First-principles data

formula  space group  case  method  remark  volume [Å³ per atom]  observed
PdPtGaAl  P4mm, tetragonal  -  SevenNet-l3i5 (machine-learned potential)  doubtful: it relaxed to a cell whose proportions differ from the given one's by over 8%  14.9  -
η-Hf$_{3}$N$_{2}$  -  -2% biaxial strain in the (0001) plane  DFT (r2SCAN)  -  13.5  -
CaSnZr2S6  P4/mmm  -  DFT (PBE)  -  24.7  -
TiC  P3m1  -  GFN1-xTB (tight binding)  -  10.7  TiC (Fm-3m): volume = 10.13 Å³/atom (diffraction)